DFT results

Calculations on HfW2MoN4 (P3m1) (+4.5% shear strain between [1-100] and [11-20]) with AM05 yield a theoretical E_gap of 0.00 eV.

Calculations on CaCdMo2O8 (I-4) (+0.5% biaxial strain in the (100) plane) with DFT-PBEsol yield a theoretical E_gap of 2.61 eV.

Calculations on spinel zinc indate (uniaxial strain ε = -2.4% along [001]) with HSE06@PBE yield a theoretical E_gap of 2.65 eV.

Calculations on Rb2NaYF6 (Fm-3m) (constrained to the Cs2NaYF6 lattice) with HSE06@PBE yield a theoretical E_gap of 8.34 eV.

Calculations on B8N7P (Pm) (uniaxial strain ε = +1.6% along [010]) with DFT-PBEsol yield a theoretical E_gap of 0.48 eV.

With PBE0, we obtain for sellaite (magnesium fluoride) (Pnnm before geometry optimization) a theoretical E_gap of 9.86 eV. In the lab, MgF2 (P42/mnm) shows an optical gap of 11.8 eV (single crystal).

Calculations on InGaSSe (R3m) (+1.6% biaxial strain in (0001), no Poisson relaxation) with HSE06@PBE yield a theoretical E_gap of 0.98 eV.

Calculations on lithium zinc niobate (LiZnNbO4) (P4_322) (constrained to the LiMnNbO4 lattice) with DFT-PBE yield a theoretical E_gap of 3.94 eV.

Calculations on ZrTiV2N4 (P2/m) with DFT-PBE (remark: doubtful) yield a theoretical E_gap of 0.00 eV.

With HSE06@PBE, we obtain for HZO (HfZrO4) (Pc) (+1% biaxial strain in (001), no Poisson relaxation) a theoretical E_gap of 5.87 eV.

With HSE06@PBE, we obtain for stishovite (silica) (+2.4% [110] uniaxial strain, lateral dimensions fixed) a theoretical E_gap of 6.82 eV. As measured, unstrained SiO2 (P42/mnm) has an optical gap of 8.75 eV (single crystal, 290 K, optical absorption threshold).

Calculations on sillimanite (Al2SiO5) (Pnma) (+1.6% biaxial strain in (100), no Poisson relaxation) with DFT (r2SCAN) yield a theoretical E_gap of 5.69 eV. In experiments on unstrained Al2SiO5 (Pnma), the band gap is 9.1 eV (single crystal, XPS valence edge plus core-level electron energy loss onset).

Calculations on a two-dimensional structure of BiSb3S6 (uniaxially strained in-plane by +2%, normal to a shortest lattice vector) with DFT-PBE yield a theoretical E_gap of 1.58 eV.

Calculations on a two-dimensional structure of In4Se3S with HSE06@PBE yield a theoretical E_gap of 2.28 eV.

Calculations on CaHfCd4Sb4 (P2/m) with DFT-PBEsol yield a theoretical E_gap of 0.00 eV.

Calculations on GaScN2 (P3m1) with GW (G0W0 from PBE) yield a theoretical E_gap of 2.92 eV.

With HSEsol, we obtain for a two-dimensional structure of HfSSe (biaxial in-plane strain ε = +1.5%) a theoretical E_gap of 1.53 eV.

Calculations on cubic Ag2O (Pn-3m) (+1.5% uniaxial strain along [110], other dimensions held) with HSE03 yield a theoretical E_gap of 0.95 eV. Experiment gives unstrained Ag2O (Pn-3m) a band gap of 1.2 eV (approximate value).

Calculations on CdAl2HfO6 (P-3m1) (-1.5% equibiaxial strain in (0001)) with HSE06@PBE yield a theoretical E_gap of 3.41 eV.

Calculations on AlB5N6 (Cm) (+1.6% equibiaxial strain in (001)) with DFT-PBE yield a theoretical E_gap of 4.80 eV.

Calculations on wurtzite boron nitride (-3% [11-20] uniaxial strain, lateral dimensions fixed) with HSE06@PBE yield a theoretical E_gap of 6.29 eV. Measurements on unstrained BN (phase not stated) find a band gap of 6.4 eV (300 K, indirect).

With DFT-PBEsol, we obtain for high-temperature LaIr2Si2 (uniaxial strain ε = +1% along [001]) a theoretical E_gap of 0.00 eV. In the lab, unstrained LaIr2Si2 (P4/nmm) shows a band gap of 0 eV (a metal, no gap).

Calculations on LiNbSe3 (C2/c) with DFT-PBEsol yield a theoretical E_gap of 0.00 eV.

With DFT (LDA), we obtain for zinc blende gallium nitride (F-43m) (uniaxial strain ε = +1.5% along [001]) a theoretical E_gap of 1.50 eV. Experimentally, unstrained GaN (zincblende, F-43m) has a band gap of 3.3 eV (direct).